Compound, Space group, Functional, Cell volume per atom [Å³/atom], measured
InAlTe3, "Cm, No. 8", r²SCAN, 40.0, -
TaTe2, "P-3m1, No. 164", r2SCAN+D4, 27.9, TaTe2 (C2/m): volume 26.32 Å³/atom (diffraction)
Ag2BaSnS4, I222, vdW-DF-cx, 24.4, volume 24.78 Å³/atom (diffraction)
TiW2Al, "Fm-3m, No. 225", GGA-PBE, 15.7, -
K2SrSnI6, "P2/m, No. 10", r²SCAN, 53.8, -
Co9Se8, Fm-3m, r²SCAN, 16.6, -
NaYSiSe4, P21, r2SCAN+rVV10, 25.2, -
Cr3TeBr7, P3m1, r²SCAN, 28.4, -
Li2ZrAs2, "P-3m1, No. 164", r²SCAN, 18.6, -
CsSc2Au2, "I4/mmm, No. 139", GGA-PBE, 35.1, -
zabuyelite (Li2CO3), -, r2SCAN+D4, 9.5, volume 9.88 Å³/atom (diffraction)
Sr7Ti2O11, "I4/mmm, No. 139", r²SCAN, 14.9, -
V7Ru, "P4/mmm, No. 123", GGA-PBEsol, 12.9, -
(SeCl3)(SO3Cl), "P3, No. 143", r2SCAN+D4, 26.2, -
BaCdTl, "P6_3/mmc, No. 194", r²SCAN, 33.6, -
orthorhombic perovskite BaHfS3, -, GGA-PBE, 24.9, -
Zr2SnN, P63/mmc, r²SCAN, 17.3, -
La2Al2Si3, "R-3m, No. 166", r²SCAN, 24.2, -
Li2GeVO5, "P4/nmm, No. 129", r2SCAN+U, 10.6, -
Ca2Mg2Pd6Pt3Al6, "R-3m, No. 166", GGA-PBE, 17.3, -
Lu3H2O3F, P42mc, r2SCAN+rVV10, 11.6, -
Na5Tl2Bi, "R3m, No. 160", r²SCAN, 27.3, -
BaCaBe4N4, I422, r2SCAN+rVV10, 12.1, -
CsFe2OCl5, C2/m, r2SCAN+U+rVV10, 29.8, -